Computed values

HSE06 predicts that a (111) thin film of CmPd3 (approx. 7 Å thick, with Pb on the outermost Cm sites) has a net magnetic moment μ of 0.59 Bohr magnetons per atom.

r2SCAN predicts that the (11-20) surface of barium iridium platinum oxide BaIrPtO6 [P312] (10.6 Å thick) has an E_vac − E_CBM of 5.45 eV.

HSE12s predicts that a Li dopant on a Pt site (Li_{Pt}) (next to 11 Pt and 1 Ti) in TiPt8 intermetallic [I4/mmm] (6.25% Li substitution) has a density of electronic states g(E) within roughly 0.4 eV on either side of the Fermi level of 0.539 states/eV per atom.

r2SCAN gives Cd substituting for In (site 2 of 2) in TlIn4I5 [C2/m] (1 in 12) a unit-cell parameter a of 8.521 Å, a unit-cell edge length b of 4.925 Å, a c-axis lattice parameter of 20.30 Å, a ⟨dNN⟩ (dopant site, 6-fold coordination) of 3.335 Å and a change in average atomic volume of -1.337 %.

LDA predicts that the yttrium copper aluminum silicide Y3CuAl3Si2 [P-62m] has a density of electronic states g(E) within roughly 0.2 eV on either side of the Fermi level of 0.454 states/eV per atom.

r2SCAN predicts that a Gd dopant on a Nb site (Gd_{Nb}) in wolframite indium niobate (1 of 4 replaced) has a M_tot per cell of 5 μB and a largest on-site spin moment of 6.655 μB.

SevenNet-0 (machine-learned potential) predicts that a Zn dopant on a Ni site (Zn_{Ni}) (6-fold site) in titanium nickel germanide Ti4Ni7Ge6 [Im-3m] (1 of 14 replaced) has a substitution energy E_sub of 1.11 eV.

HSE06 predicts that a Bi dopant on a Te site (Bi_{Te}) (site 6 of 8) in ordered Cd0.375Hg0.625Te [Cm] (1 of 16 replaced) (remark: doubtful: it includes the strain energy of another functional's geometry) has a substitution energy E_sub of 1.67 eV.

PBEsol gives a (11-20) thin film of NbPtCu intermetallic (roughly 9 Å in thickness, outermost Cu sites occupied by Mn) an average distance from each atom to its closest neighbor of 2.585 Å, a distance between the outermost atomic planes of 7.121 Å and a separation between a replacement atom and the closest atom in the rest of the thin film of 2.601 Å.

PBEsol gives FeW3 intermetallic [Fm-3m] an E_form of 0.17 eV per atom.

When YbB12 (Fm-3m) is measured, the volume is 7.99 Å³/atom (200 K, diffraction). PBEsol predicts that YbB12 (ytterbium dodecaboride) [Fm-3m] has a mean atomic volume of 7.9 Å³ per atom.

PBEsol predicts that a neutral missing Al atom (v_{Al}) in L12 Al3Pu (32-atom host supercell, Pu-rich regime) (remark: not the ground state) has a formation enthalpy of 1.50 eV.

PET-OMat-S (machine-learned potential) predicts that an I dopant on a Se site (I_{Se}) in AgMgO6Se2 [C2/m] (1 of 6 replaced) has a substitution energy E_sub of 1.38 eV.

DSH predicts that a neutral Zn-on-Al antisite (Zn_{Al}) (site 2 of 2) in zinc aluminum tin oxide ZnAl2SnO6 [R3] (supercell of 40 atoms) has a calculated energy gap between occupied and unoccupied states of 0.000 eV, a M_tot per cell of 1 μB and a largest on-site spin moment of 0.201 μB.

HSE06 predicts that Ag7HgAl4 intermetallic [P1] (two solute atoms near each other) has a density of electronic states g(E) within roughly 0.4 eV on either side of the Fermi level of 0.224 states/eV per atom.

HSE06 predicts that an As dopant on a S site (As_{S}) in Al2BaS2Se2 [Cccm] (1 of 8 replaced) has a substitution energy E_sub of 2.89 eV.